Calculated properties

crystal, symmetry, system, measured, theory, remark, result
BiC6F3, P3m1, -, -, r2SCAN+rVV10, -, crystal density 4.60 g cm⁻³; signed distance to the hull of all other phases (positive above) 84 meV atom⁻¹; cohesive energy (E_coh) 6.13 eV per atom
Sm2BeB2O7, P212121, -, -, HSE, 4f levels left out, calculated Eg^dir 6.95 eV
MnRhTe, F-43m, -, -, r²SCAN, -, max. atomic moment 4.05 μ_B; saturation magnetization 0.83 T; absolute spin polarisation at the Fermi level 66 %
LiGaF4, C2221, -, -, GGA-PBE, -, cell volume per atom 22.3 Å³ per atom
Rb2CuFeCl6, C2/m, -, -, r2SCAN+U+rVV10, -, cell volume per atom 25.1 Å³ per atom
Na2MnGe2Se6, I4/mcm, -, -, r2SCAN+rVV10, -, net magnetization 0.00 Bohr magnetons per atom
KLiZn2P2, P-3m1, -, -, GGA-PBE, -, crystal density 3.30 g cm⁻³; signed distance to the hull of all other phases (positive above) 39 meV atom⁻¹; cohesive energy (E_coh) 2.43 eV per atom
Na3CaCoFe3O8, P-4, -, -, r²SCAN, -, cell volume per atom 13.4 Å³ per atom
LiBa2InS4, C2, -, -, r²SCAN, -, crystal density 4.12 g cm⁻³; signed distance to the hull of all other phases (positive above) 107 meV atom⁻¹; cohesive energy (E_coh) 4.17 eV per atom
Li3SF, Pm-3m, -, -, HSE, -, calculated Eg^dir 5.74 eV
(ClOF3)2(Cl2), P-1, -, -, r2SCAN+rVV10, -, signed distance to the hull of all other phases (positive above) 29 meV atom⁻¹
hexagonal barium titanium sulfide, P63/mmc, -, -, r2SCAN+rVV10, -, net magnetization 0.00 Bohr magnetons per atom
Ba3Lu2O6, R-3c, -, -, DD-r2SCANH with spin-orbit coupling, -, minimum direct energy gap less the fundamental gap with the dielectric-dependent hybrid DD-r²SCANH 0.03 eV
HgS2O7, P21, -, -, HSE, -, calculated Eg^dir 4.67 eV
rock-salt niobium carbide, -, spin polarisation off, NbC (Fm-3m): volume 11.16 Å³/atom (diffraction), r²SCAN, -, cell volume per atom 11.2 Å³ per atom
SrMg2As2, P-3m1, -, -, derived from G0W0@HSE06, -, G0W0 correction to the HSE06 band gap 0.56 eV
HfZr2MoAl3, P-6m2, -, -, r²SCAN, -, cell volume per atom 18.1 Å³ per atom
NiTeI, P42/mmc, -, -, r²SCAN, the magnetic order is undecided, max. atomic moment 0.28 μ_B; saturation magnetization 0.00 T; absolute spin polarisation at the Fermi level 0.0 %; energy gain of the FM state over the most stable alternative spin configuration -4 meV per magnetic atom
CoF3 (cobalt trifluoride), I4/mcm, "double counting: following, kelvin: 600", -, "PBEsol+DMFT at 600 K, paramagnetic", -, band gap of the paramagnetic state from DMFT 3.9 eV; largest dynamically screened local magnetic moment along a single axis in the paramagnetic phase (DMFT) 3.8 μ_B; largest single-axis instantaneous local moment from dynamical mean-field theory 3.82 μ_B
MnZrBr6, R3, -, -, r2SCAN+U+rVV10, the magnetic order is undecided, net magnetization 0.62 Bohr magnetons per atom
SrCoOSe, P63mc, compare: mixture, -, RPBE against the same mixture, -, energy above the competing-phase mixture (RPBE) -10 meV atom⁻¹
Cd(NH2)I, Pmma, -, -, optB86b-vdW, -, crystal density 4.58 g cm⁻³; signed distance to the hull of all other phases (positive above) -13 meV atom⁻¹
CaSc2ZrN4, I4/mmm, -, -, HSE, -, calculated Eg^dir 0.85 eV
La3ZnBr3, Pm-3m, -, -, r²SCAN, -, net magnetization 0.00 Bohr magnetons per atom
Sc2Mn3Rh, R-3m, -, -, r²SCAN, -, ΔHf -0.40 eV per atom
ReTeS, F-43m, -, -, GGA-PBE, -, net magnetization 0.00 Bohr magnetons per atom
V2Si2O7, C2/m, -, -, GGA-PBE, -, net magnetization 0.36 Bohr magnetons per atom
Cs2LiNiF6, C2/m, -, -, r2SCAN+U, the magnetic order is undecided, net magnetization 0.10 Bohr magnetons per atom
Gd2MgGe2, P4/mbm, -, -, GGA-PBE, -, shear modulus 51 GPa; E 123 GPa
K5Nd2Te3, R-3m, -, -, r²SCAN, -, ΔHf -1.00 eV per atom
La2CoCuI, P-6m2, -, -, r²SCAN, -, cell volume per atom 26.9 Å³ per atom
BaAgAuTe2, Pnma, -, -, r2SCAN+rVV10, -, cell volume per atom 29.3 Å³ per atom